DFT results

DFT-r2SCAN gives ZrCoRhIn [F-43m] a modulus of elasticity in shear of 72 GPa and an elastic modulus of 188 GPa.
DFT-r2SCAN gives hexagonal Mn2TaSiC2 [P6_3/mmc] a modulus of elasticity in shear of 127 GPa and an elastic modulus of 304 GPa.
DFT-r2SCAN predicts that rhombohedral Tl2PoTe3 [R-3m] has a modulus of elasticity in shear of 9 GPa and an elastic modulus of 24 GPa.
r2SCAN+rVV10 predicts that InSe [C2/m] has a modulus of elasticity in shear of 9 GPa and an elastic modulus of 21 GPa.
r2SCAN+rVV10 predicts that rhombohedral ScH6P3O12 [R3c] has a modulus of elasticity in shear of 18 GPa and an elastic modulus of 43 GPa.
DFT-r2SCAN gives CsBaSi2NH6F22 [P1] a modulus of elasticity in shear of 5 GPa and an elastic modulus of 14 GPa.
r2SCAN+U gives rhombohedral WCu3O6 [R-3] a modulus of elasticity in shear of 76 GPa and an elastic modulus of 199 GPa.
DFT-PBEsol predicts that monoclinic MnVNbH [C2/m] has a modulus of elasticity in shear of 66 GPa and an elastic modulus of 179 GPa.
DFT-r2SCAN gives Gd3Sc5O12 [Ia-3d] a modulus of elasticity in shear of 65 GPa and an elastic modulus of 171 GPa.
In the lab, BeO (P63mc) shows a shear modulus of 168 GPa (isotropic average of measured elastic constants) and a Young's modulus of 300 GPa (ceramic of density 2.80). DFT-r2SCAN gives cubic BeO [Pa-3] a modulus of elasticity in shear of 153 GPa and an elastic modulus of 366 GPa.
In experiments on Mg2SiO4 (gamma), the shear modulus is 119 GPa. In experiments on Mg2SiO4 (orthorhombic, Pnma), the Young's modulus is 201 GPa (polycrystal, 293 K). DFT-r2SCAN predicts that Mg2SiO4 [I-4] has a modulus of elasticity in shear of 43 GPa and an elastic modulus of 113 GPa.
DFT-r2SCAN gives Ba2SiTe4 [P21/m] a modulus of elasticity in shear of 11 GPa and an elastic modulus of 28 GPa.
DFT-r2SCAN predicts that CrNiSi [Pnma] has a modulus of elasticity in shear of 85 GPa and an elastic modulus of 216 GPa.
DFT-r2SCAN gives rhombohedral Be4LiN3 [R-3m] a modulus of elasticity in shear of 143 GPa and an elastic modulus of 332 GPa.
r2SCAN+rVV10 predicts that monoclinic Sn4InBiK12O18 [Cm] has a modulus of elasticity in shear of 23 GPa and an elastic modulus of 60 GPa.
DFT-r2SCAN gives monoclinic VNbCs2S5 [Cm] a modulus of elasticity in shear of 14 GPa and an elastic modulus of 35 GPa.
r2SCAN+U gives rhombohedral MnFr4Cl6 [R-3c] a modulus of elasticity in shear of 8 GPa and an elastic modulus of 20 GPa.
r2SCAN+rVV10 predicts that rhombohedral Sn6PbGeS8 [R3] (spin-unpolarized) has a modulus of elasticity in shear of 7.6 GPa and an elastic modulus of 20.7 GPa.
DFT-r2SCAN gives orthorhombic HfGd2O5 [Cmcm] a modulus of elasticity in shear of 45 GPa and an elastic modulus of 122 GPa.
r2SCAN+U gives Magnéli phase Ti6O11 [P-1] a modulus of elasticity in shear of 90 GPa and an elastic modulus of 234 GPa.
r2SCAN+rVV10 predicts that rhombohedral Al4PdRhFe2 [R-3m] has a modulus of elasticity in shear of 107 GPa and an elastic modulus of 256 GPa.
DFT-r2SCAN gives triclinic AlGa4Cu3V12N4 [P1] a modulus of elasticity in shear of 138 GPa and an elastic modulus of 343 GPa.
DFT-r2SCAN gives monoclinic Mn3Sb8 [C2/c] a modulus of elasticity in shear of 26 GPa and an elastic modulus of 67 GPa.
DFT-r2SCAN predicts that monoclinic MoSc3N4 [C2] has a modulus of elasticity in shear of 155 GPa and an elastic modulus of 380 GPa.